Simulation summary

Crystal; Space group; Case; Theory; Remark; Result; experimental value
Zn2MnRb3F9; P63/mmc; -; DFT (r2SCAN); -; maximum site-projected spin moment 4.620 Bohr magnetons; -
nickel(III) phosphate (NiPO4); P3121; -; optB88-vdW; -; maximum site-projected spin moment 1.889 Bohr magnetons; -
Tl2Ti7Cr2O19; C2/m; -; DFT (r2SCAN); -; maximum site-projected spin moment 2.730 Bohr magnetons; -
Au3Ni5Pd2B2; F-43m; -; DFT (PBE); -; maximum site-projected spin moment 0.550 Bohr magnetons; -
BiPtHo; F-43m; -; WC; -; maximum site-projected spin moment 3.684 Bohr magnetons; -
FeRbF3; Pm-3m; -; SCAN; not the ground state; maximum site-projected spin moment 3.658 Bohr magnetons; ordered moment 4.6 μB (for Fe)
Ni3LiNa2O6; P-1; -4.5% biaxial strain in the (010) plane; hybrid DFT (HSE06); -; maximum site-projected spin moment 0.866 Bohr magnetons; -
CoKO4; I41/a; -; AM05; -; maximum site-projected spin moment 0.873 Bohr magnetons; -
Ni20La3P6; Fm-3m; -; DFT (PBE); -; maximum site-projected spin moment 0.000 Bohr magnetons; -
hedenbergite (FeCaSi2O6); -; -0.75% uniaxial strain along [001]; DFT (PBEsol); -; "maximum site-projected spin moment 3.587 Bohr magnetons; strain energy 0.382 meV atom⁻¹; tension-positive uniaxial stress -1.233 GPa"; -
V8Rb2O17; C2/m; -; DFT (r2SCAN); -; maximum site-projected spin moment 1.260 Bohr magnetons; -
VTiO4; Pmn21; +0.5% biaxial strain in the (001) plane; PBE+U; -; maximum site-projected spin moment 1.039 Bohr magnetons; -
Mn4Te3Se; R-3m; -0.75% uniaxial strain along [0001]; DFT (PBEsol); -; "maximum site-projected spin moment 3.933 Bohr magnetons; strain energy 0.320 meV atom⁻¹; tension-positive uniaxial stress -0.474 GPa"; -
VLa2O5; I4/m; -; DFT (r2SCAN); -; maximum site-projected spin moment 0.000 Bohr magnetons; -
cobalt(II) tantalate (CoTa2O6); P42/mnm; -; DFT (r2SCAN); -; maximum site-projected spin moment 2.700 Bohr magnetons; -
CrLiCO4; Pnma; -; DFT (r2SCAN); -; maximum site-projected spin moment 2.930 Bohr magnetons; -
InMnF5; Cmcm; -; DFT (r2SCAN); -; maximum site-projected spin moment 4.630 Bohr magnetons; -
CoCaSi2O6; C2/c; -; PBE+U; -; maximum site-projected spin moment 2.760 Bohr magnetons; ordered moment 3.3 μB (for Co, give or take 0.15, by neutron diffraction, on a powder)
manganese(II) metasilicate (MnSiO3); R-3; on the lattice of MnGeO3; MS2; -; maximum site-projected spin moment 4.535 Bohr magnetons; -
KTiOSe; Pmm2; -; DFT (r2SCAN); -; maximum site-projected spin moment 0.886 Bohr magnetons; -
CuGaInO4; R3m; -; HSEsol; -; maximum site-projected spin moment 0.775 Bohr magnetons; -
Co10As4P; R-3m; -; DFT (PBE); -; maximum site-projected spin moment 0.000 Bohr magnetons; -
Al3VO6; R3; -1% biaxial strain in the (0001) plane; DFT (PBE); -; "maximum site-projected spin moment 1.820 Bohr magnetons; strain energy 3.042 meV atom⁻¹; average in-plane stress (tensile positive) -5.005 GPa"; -
VLi8O6; R-3; +1% biaxial strain in the (0001) plane; DFT (PBE); -; "maximum site-projected spin moment 0.971 Bohr magnetons; strain energy 0.907 meV atom⁻¹; average in-plane stress (tensile positive) 2.150 GPa"; -
MnZn2Bi2O8; P21/c; -; DFT (r2SCAN); -; maximum site-projected spin moment 2.850 Bohr magnetons; -
Sb2RuAlO6; C2/m; at 3 GPa; DFT (LDA); doubtful; maximum site-projected spin moment 0.001 Bohr magnetons; -
MnO2; P42nm; +2% biaxial strain in the (001) plane, other dimensions held; DFT (PBE); -; "maximum site-projected spin moment 2.542 Bohr magnetons; average in-plane stress (tensile positive) 8.655 GPa"; unstrained MnO2 (rutile, P42/mnm): ordered moment 2.34 μB (for Mn, neutron scattering)
FeCrY2O6; P21/c; -; DFT (r2SCAN); -; maximum site-projected spin moment 4.080 Bohr magnetons; -
gadolinium copper oxide (Gd2CuO4); I4/mmm; -1.5% uniaxial strain along [110]; DFT (PBEsol); -; "maximum site-projected spin moment 6.772 Bohr magnetons; strain energy 3.018 meV atom⁻¹; tension-positive uniaxial stress -4.853 GPa"; -
Ni2K2O3F2; C2/m; -; DFT (r2SCAN); -; maximum site-projected spin moment 1.810 Bohr magnetons; -
Cr4ZrP2; P42/mnm; -; DFT (PBE); -; maximum site-projected spin moment 0.000 Bohr magnetons; -
ZnMnTe2; Cm; +1.5% biaxial strain in the (010) plane, other dimensions held; rev-vdW-DF2+U; -; maximum site-projected spin moment 4.543 Bohr magnetons; -